Computed values

Compound  Space group  System  Functional  Volume [Å³ per atom]  experiment
3R-gallium selenide  -  +1% uniaxial strain parallel to [112̄0]  HSE06+D3  25.1  unstrained GaSe (P63/mmc): volume 24.24 Å³/atom (diffraction)
BaAl₂ZrO₆  P2₁/c  (001) biaxial strain, ε = -2.4%  PBEsol  13.3  -
HfZr2TiN2  Amm2  -  PBEsol  14.6  -
PtIr2NiGe4  Pm  -  r2SCAN  15.4  -